Simulation summary

Compound  Symmetry  System  Theory  Remark  Computed energy gap [eV]  measured
monoclinic Al₂S₃  C2/m  same cell size and shape as Ga₂S₃  r2SCAN+D3(BJ)  -  2.6  unstrained Al2S3 (α, P61): band gap = 4.1 eV (300 K)
α-MoTe₂  -  +2.4% shear, axes [112̄0] and [0001]  HSE06  -  1.2  unstrained MoTe2 (2H, P63/mmc): band gap = 1.0 eV
tetragonal ordered Zn₀.₄Cd₀.₆Te  I4̄m2  -  DD-r2SCANH+SOC  -  1.7  Zn0.4Cd0.6Te (alloy, F-43m): band gap = 1.84 eV (film, 4.5 K, exciton photoluminescence plus binding energy)
Sr4YSc7O16  Pm  at 2 GPa  HSE06  -  5.2  -
tetragonal ordered LiMg₀.₅Zn₀.₅As  P4̄m2  -  HSE06  -  1.8  -
rock-salt InAs  -  +2% (001) biaxial strain  r2SCAN+SOC  -  0.0  unstrained InAs (F-43m): band gap = 0.35 eV (298 K)
Zr3PdPtNiAl3  P-6  -  PBEsol  -  0.0  -
Ti2HfNbRu4  P4/mmm  -  r2SCAN  -  0.0  -
rhombohedral ordered Mg₀.₄Hg₀.₂Zn₀.₄S  R3m  -  HSEsol  -  2.0  -
rhombohedral ordered GaSe₀.₅S₀.₅  R3m  uniaxially strained by -0.5% along [11̄00]  r2SCAN+D3(BJ)  -  1.6  -
tetragonal CdSiN₂  I4̄2d  -2.25% (001) biaxial strain  HSE06  -  3.1  -
wurtzite ZnO  P63mc  -2% biaxial strain in the (10-10) plane  DD-PBE0  -  3.0  unstrained ZnO (P63mc): band gap = 3.44 eV (0 K, direct)
Mg3ZnTe4  P-43m  -  PBEsol  -  1.8  -
monoclinic ordered SbSeBr₀.₇₅Cl₀.₂₅  Cm  -  HSE06+D3(BJ)  -  1.4  -
orthorhombic K₂MgH₃F  Immm  -1% (001) biaxial strain  DD-PBE0  -  6.4  -
orthorhombic Ti₂GaB₃  Imm2  -  MS0  -  0.0  -
rhombohedral Ba₂LaRuO₆  R3̄  +0.75% (0001) biaxial strain  LDA  not the ground state  0.0  -
trigonal NbWSSe₃  P3m1  P = 2 GPa  HISS  -  0.0  -
tetragonal SiCl₄  I4̄2m  -  DD-r2SCANH  -  9.8  -
orthorhombic WZr₂TiN₂  Amm2  -  HSE06  -  0.0  -
rhombohedral CaMnF₆  R3̄m  -  HSE06  -  5.3  -
GaAl2P2Sb  I-4m2  -  HSE06  -  1.6  -
3R-WS₂  -  P = 0.5 GPa  HSE06+D3(BJ)  -  1.3  WS2 (3R, R3m) at ambient pressure: optical gap = 2.07 eV
hexagonal NaAlAsH  P6₃mc  P = 12 GPa  PBE0  -  3.2  -